Calculated properties

Measurements on MoS2 (P63/mmc) at ambient pressure find a highest zone-centre phonon of 470 cm⁻¹ (300 K, infrared reflectivity). With PET-OMat-S+D3(BJ) (machine-learned potential), we obtain for rhombohedral MoS₂ (at 1.5 GPa) (remark: without LO-TO splitting) a highest phonon wavenumber at q = 0 (without LO–TO splitting) of 454 1/cm.

Calculations on trigonal MnZnSe₂ (P3̄m1, trigonal) with PET-OMat-S (machine-learned potential) yield a volume of 19.9 A^3/atom.

Calculations on CdZn2Te3 (I-4m2) (+3% shear strain between [001] and [110]) with PBEsol yield a minimum optical phonon frequency ω_min at the Γ point (imaginary modes negative) of 38.28 1/cm.

Calculations on orthorhombic CaGeCS (Pmm2, orthorhombic) with PBEsol yield a volumetric mass density of 3.345 g cm⁻³, an average nearest-neighbor distance ⟨d_NN⟩ of 2.184 Å, a lattice parameter a of 3.386 Å, a lattice parameter b of 3.770 Å, a unit-cell edge length c of 6.098 Å and a mean Ca-site bond distance (CN = 2) of 2.423 Å.

Calculations on fluorite-type NbH₂ (Fm3̄m, cubic) with PBE yield a density of states N(E) averaged over approximately E_F ± 0.2 eV of 0.338 states/eV per atom and an avg. Fermi velocity v_F of 5.322 10⁵ m/s.

With PET-OMat-S (machine-learned potential), we obtain for hcp Al (P63/mmc) (+1% biaxial strain in the (0001) plane, other dimensions held) (remark: without LO-TO splitting) a highest phonon wavenumber at q = 0 (without LO–TO splitting) of 274 1/cm.

Calculations on trigonal HfSi₇C₈ (P3m1, trigonal) with PET-OMat-S (machine-learned potential) yield a volume of 11.2 A^3/atom.

With vdW-DF, we obtain for tetragonal Ba₃HfPb₂O₉ (P4/mmm, tetragonal) (remark: doubtful: it includes the strain energy of another functional's geometry) a formation energy from the elements of -2.40 eV/atom.

Calculations on hexagonal TaP (P6̄m2, hexagonal) with optB88-vdW yield an elastic stiffness c13 of 147.9 GPa, an elastic stiffness c33 of 416.1 GPa and an elastic stiffness c44 of 191.7 GPa.

In the lab, unstrained YN (Fm-3m) shows a density of 5.9 g/cm³. With r2SCAN, we obtain for rocksalt YN (Fm3̄m, cubic) (biaxial ε_∥ = -0.8%, (001) plane) a volumetric mass density of 5.893 g cm⁻³, an average nearest-neighbor distance ⟨d_NN⟩ of 2.429 Å, a smallest first-neighbour distance of nitrogen of 2.429 Å, a longest N–neighbour distance in the first coordination sphere of 2.458 Å and a lattice strain perpendicular to the (001) planes of 0.421 %.

When WSi2 (I4/mmm) is measured, the volume is 13.48 Å³/atom (diffraction). With PBE, we obtain for hexagonal WSi₂ (P6₂22, hexagonal) a volume of 13.6 A^3/atom.

Calculations on monoclinic Ni₇AuIn₄ (P2/m, monoclinic) ([100]–[010] shear strain: +1.5%) with r2SCAN yield a density of states N(E) averaged over approximately E_F ± 0.4 eV of 0.665 states/eV per atom, a total energy per atom referenced to zero strain of 0.385 meV atom⁻¹ and a shear stress component of 0.545 GPa.

Calculations on MnFeNi6 (P4/mmm) (-2.4% biaxial strain in the (001) plane) with PET-OMat-S (machine-learned potential) yield a volume of 10.9 A^3/atom.

With PBE, we obtain for monoclinic Y₂Sc₂AlN₅ (Cm, monoclinic) a theoretical bandgap of 0.48 eV.

With PBE+D3(BJ), we obtain for monoclinic TiSn₃S₈ (Pm, monoclinic) (+1.6% biaxial (001) strain at constant perpendicular cell length) an average nearest-neighbor distance ⟨d_NN⟩ of 2.534 Å, a smallest first-neighbour distance of tin of 2.557 Å and a longest Sn–neighbour distance in the first coordination sphere of 2.687 Å.

Calculations on langasite-type Sr₃Ga₃Si₂TaO₁₄ with LDA yield a theoretical smallest direct gap of 4.025 eV.